First-principles data

Within DFT-r2SCAN, La3Ni2In7 (Cmmm, #65) is found to have a magnetic moment of 0.0 μB per atom.
Li2SrSiSe4 (I-42m, #121) was studied in DFT-r2SCAN, where its ΔE_f equals -1.4 eV/atom.
Within r2SCAN+rVV10, Ba5Bi2Te2S6 (P-3m1, #164) is found to have a rigidity modulus of 22 GPa and a Young's modulus of 55 GPa.
fergusonite GdNbO4 was studied in DFT-HSE06, where its theoretical band gap E_g equals 5.2 eV. In experiments on it, the band gap is 4.93 eV (monoclinic fergusonite, powder, UV-vis diffuse reflectance).